1. TaNi2Se2 (No. 62): r2SCAN+rVV10 formation energy -0.57 eV/atom
2. Y3Pt2In3 (P-62m): DFT-r2SCAN formation energy -1.00 eV/atom
3. CaPtAl (No. 62): DFT-r2SCAN formation energy -1.03 eV/atom
4. TiReB (No. 63): DFT-r2SCAN formation energy -0.76 eV/atom
5. RbCaAs (No. 129): DFT-r2SCAN formation energy -1.04 eV/atom
6. In2TeSe4 (No. 87): DFT-r2SCAN formation energy -0.50 eV/atom
7. L21 Ni2TiIn: DFT-PBEsol formation energy -0.38 eV/atom [measured: formation enthalpy -114 kJ/mol (by high-temperature direct reaction calorimetry)]
8. eta-carbide-type Ti3Cu3O: DFT-r2SCAN formation energy -0.92 eV/atom
9. K2Bi8Se13 (C2/m): r2SCAN+rVV10 formation energy -0.61 eV/atom
10. Zn2SnGeP4 (I-4): DFT-HSE06 formation energy -0.27 eV/atom
11. Ta3O2 (No. 123): DFT-r2SCAN formation energy -1.49 eV/atom
12. BaAgHg (P-6m2): DFT-r2SCAN formation energy -0.44 eV/atom
13. Sm3AuO6 (No. 2): r2SCANh formation energy -2.94 eV/atom
14. TiV2C3 (No. 12): DFT-r2SCAN formation energy -0.69 eV/atom
15. CaPtSb (No. 62): DFT-r2SCAN formation energy -1.09 eV/atom
16. Ga4GeSb2Te (I-42m): DFT-r2SCAN formation energy -0.23 eV/atom